DFT results

- wurtzite cadmium monoxide (P63mc): HSE06 calculated smallest direct gap 1.119 eV [experimental value: CdO (Fm-3m): smallest direct gap = 2.28 eV (100 K, thermoreflectance)]